DFT results

crystal	space group	system	theory	remark	theoretical direct band gap [eV]	observed
3R-GaSe	-	+2.4% biaxial strain in the (0001) plane, other dimensions held	HSE06@PBE	-	1.186	unstrained GaSe (R3m): band gap = 2.0 eV
ZnSn3O4	P4mm	at 2 GPa	HSE06@PBE	-	2.290	-
Cd₃Be₃S₅Se	P3m1	+2% uniaxial strain along [0001]	PBEsol	-	1.393	-
Y₂LuScO₆	P3m1	+1.5% biaxial strain in the (0001) plane, other dimensions held	PBE	-	4.051	-
ordered SnSe₀.₂Te₀.₈	I4/mmm	on the lattice of Pb5SeTe4	HSE06	doubtful: the k-points may have missed a band edge, or a crossing of bands	0.266	-
ordered Cs₀.₅Rb₀.₅Cl	P4/mmm	-	HSE06	-	6.443	-
SrHgPBr	Pmm2	+1% uniaxial strain along [010]	HSE06@PBE	-	1.496	-
Pb₂TiSnO₆	Fm3̄m	+2% uniaxial strain along [110], other dimensions held	BLYP	-	2.053	-
Mg₃GeO₄	Cm	-	HSE06@PBE	-	3.723	-
ordered W₀.₅Mo₀.₅STe	P3m1	at 2 GPa	r²SCAN	-	1.411	-
ordered RbBr₀.₅I₀.₅	P4/mmm	on the lattice of Cs2BrI	GW (G0W0 from LDA)	-	5.939	-
Sr6N2BiAs	Fm-3m	-	r²SCAN	-	0.678	-
CuTaS₃	Pnma	-	PBEsol	-	0.341	band gap = 1.24 eV (photoluminescence)
Cd₇S₆Se	R3m	-1% biaxial strain in the (0001) plane	PW91	-	0.730	-
ordered InSe₀.₅S₀.₅	-	two-dimensional structure	PBE	-	1.640	-
ordered Ga₀.₂Al₀.₈P	I4̄m2	+1% biaxial strain in the (001) plane	AM05	-	1.465	-
Ge₂SiN₄	Cc	-	HSE06@PBE	-	4.229	-
Cd3HgS3Se	P3m1	-	HSE06@PBE	-	0.901	-
BaGaBO₃H₂	P6₃/m	-	HSE06@PBE	-	5.371	-
2H-WSe₂	P6₃/mmc	-1.2% biaxial strain in the (0001) plane	PBE+D3(BJ)	-	1.729	unstrained WSe2 (2H, P63/mmc): smallest direct gap = 1.71 eV (77 K, A exciton transition energy, exciton binding not added)
CuBr	-	two-dimensional structure	HSE06	-	3.169	-
InTe	R3m	-	HSE06@PBE	-	0.666	InTe (tetragonal TlSe-type, I4/mcm): band gap = 0.4 eV (77 K, scanning tunnelling spectroscopy)
Pb₂OF₂	C2/m	-	r2SCAN+rVV10	-	3.145	-
Rb₂Au₂Hf₂PN₃	Fmm2	-	PBEsol	-	0.684	-